How well do first-principles methods describe La2MoTe3O12 (Pnma)?

Volume
- lab: 16.18 Å³/atom (293 K, diffraction)
- calculated, DFT (r2SCAN): 16.37 Å³/atom
- calculated, r²SCAN+D4: 15.35 Å³/atom